DFT results

HSE06 predicts that the As2GaIn(100) surface in P-4m2 (d_slab = 6.2 Å) has a calculated band gap of 0.79 eV. As measured, Ga0.5In0.5As (alloy, F-43m) has a band gap of 0.72 eV (polycrystal, 300 K, direct, n = 5e16 to 2.5e18 cm-3, photoconductivity). r2SCAN+SOC predicts that Hg incorporated on the Au sublattice (Hg_Au) in AgAuRhY in Pmmm (1 in every 8 substituted) (remark: doubtful) has a density of states within about 0.4 eV of the Fermi level of 0.284 states/eV per atom. OFR2 predicts that As2Rh2Sr in I4/mmm has a density of states within about 0.2 eV of the Fermi level of 0.689 states/eV per atom. PBEsol predicts that a neutral Ca vacancy (V_Ca) in As2CaLaPd5 in P4/mmm (36-atom cell, μi = μi(pure element)) has a defect formation energy of 3.63 eV. HSE06 predicts that the Co2NiPd6(100) surface in Fmmm (d_slab = 7.6 Å) has a calculated band gap of 0.00 eV. r2SCAN gives GeI6Mn2 in P-31m (remark: not the ground state) a net moment of 1.11 μB per atom. r2SCAN predicts that Si substituting for O (site 1 of 2) in Rh2O3(II)-type Fe2O3 in Pbcn (1 in 24) has a net spin moment of the cell of 70 μB and a largest spin moment on one atom of 3.935 μB. optPBE-vdW predicts that a neutral Ag vacancy (next to 4 Ag, 5 Hf and 1 Pd) in Hf2PdAg3 in P4mm (24-atom cell, from the pure elements) has a defect formation energy of 1.35 eV. AM05 gives Ga11NbSe18 in P1 a largest spin moment on one atom of 1.424 μB. MS-PBEl predicts that the (11-20) surface of Nb2CSb in R-3m (8.2 Å film) has a density of states within about 0.2 eV of the Fermi level of 0.743 states/eV per atom. DD-PBE0 gives a neutral Ga vacancy (V_Ga) (site 1 of 2) in AlAs7Ga6 in R3 (periodic cell with 42 atoms) (remark: doubtful) a calculated widest gap near the Fermi level of 0.674 eV, a net spin moment of the cell of 3 μB and a largest spin moment on one atom of 0.218 μB. r2SCAN+SOC predicts that the Cu6La2Sr(10-10) surface in P6/mmm (d_slab = 12.8 Å) has a work function of 3.23 eV. BEEF-vdW predicts that SiSn3Sr4 in Pmm2 has a calculated band gap of 0.00 eV. MS0 predicts that the Ge2Pd6Sb(10-10) surface in P-62m (d_slab = 18.5 Å) (remark: doubtful: it includes the strain energy of another functional's geometry) has a surface energy of 1.38 J/m². PBEsol gives Ni8Ta5 in R-3m a volume of 13.1 Å³ per atom. HSE06 gives CrMg2N4Sr in Pmn21 a lattice constant a of 7.203 Å, a lattice constant b of 5.595 Å and a lattice constant c of 5.377 Å. LDA predicts that neutral Cu at an interstitial site (Cu_i) in MgSe3Zn2 in I-4m2 (30-atom cell, μi = μi(pure element)) (remark: doubtful: it includes the strain energy of another functional's geometry) has a defect formation energy of 2.26 eV. vdW-DF2 predicts that AlBa2Zn2 in C2/m (remark: doubtful: it includes the strain energy of another functional's geometry) has an energy of formation of -0.29 eV per atom. HSE06 predicts that the GaRhZn2(11-20) surface in P63/mmc (d_slab = 10.4 Å) (remark: doubtful: it includes the strain energy of another functional's geometry) has a surface energy of 1.21 J/m². LDA predicts that Ag substituting for V in zircon-type LuVO4 in I41/amd (25% Ag) has a calculated widest gap near the Fermi level of 2.136 eV and a calculated gap between filled and empty levels of 0.338 eV. As measured, undoped LuVO4 (I41/amd) has a band gap of 3.87 eV (luminescence excitation spectra). HSE06+D3(BJ) gives a 2D slab of ScSe5 in Cmcm (2-layer) (remark: doubtful) a density of states within about 0.2 eV of the Fermi level of 0.236 states/eV per atom. r2SCAN predicts that Ag2CdSeSiTe3 in P1 has a hole mass (harmonic mean over directions) of 0.316 m_e. r2SCAN predicts that the C3Si4Sn(11-20) surface in R3m (d_slab = 8.3 Å) has a work function of 4.90 eV. r2SCAN gives Cr incorporated on the Cu sublattice (Cr_Cu) in Cl2Cu3H6O6Zn in P-3m1 (1 in every 6 substituted) a lattice constant a of 6.331 Å, a lattice constant c of 5.737 Å, a mean distance from the doped site to its 4 nearest neighbours of 1.979 Å and a change in volume per atom of 1.606 %.